First-principles data

MgGa2GeN4 (space group I-42m) was studied in r²SCAN, where its volume equals 12 Å³ per atom.

OsSn2 (space group Cmce) was studied in r²SCAN, where its volume equals 21 Å³ per atom.

As measured, Ca3Al2O6 (Pm-3m) has a volume of 13.43 Å³/atom (diffraction). Within r2SCAN+rVV10, tricalcium aluminate (space group I4/mmm) is found to have a volume of 11 Å³ per atom.

TiV2C3 (space group P21/m) was studied in GGA-PBEsol, where its volume equals 9 Å³ per atom.

Within r²SCAN, RaVO3 (space group P63/mmc) is found to have a volume of 14 Å³ per atom.

Within r²SCAN, phosphorus oxynitride (space group P41) is found to have a volume of 12 Å³ per atom.

As measured, TlF (P4/nmm) has a volume of 21.91 Å³/atom (diffraction). Within r2SCAN+rVV10, thallium fluoride (space group P4/nmm) is found to have a volume of 20 Å³ per atom.

Within r²SCAN, Ag3GaAl4 (space group R-3m) is found to have a volume of 17 Å³ per atom.

Within HSE06+D3, AgAlGe2P4 (space group I-4) is found to have a volume of 20 Å³ per atom.

As measured, LiI (Fm-3m) has a volume of 27.00 Å³/atom (diffraction). Within r2SCAN+D4, LiI (space group P4/nmm) is found to have a volume of 28 Å³ per atom.

TiCo2Be (space group Fm-3m) was studied in r²SCAN, where its volume equals 11 Å³ per atom.

Within r²SCAN, Li2CaO (space group P4/nmm) is found to have a volume of 17 Å³ per atom.

LiSc5Zr3N9 (space group Cm) was studied in r²SCAN, where its volume equals 12 Å³ per atom.

Within r²SCAN, SrAuIn4 (space group Cmcm) is found to have a volume of 26 Å³ per atom.

SnPTe3 (space group R-3) was studied in r²SCAN, where its volume equals 35 Å³ per atom.

LiCu2Bi8Sb (space group P-3m1) was studied in r2SCAN+rVV10, where its volume equals 29 Å³ per atom.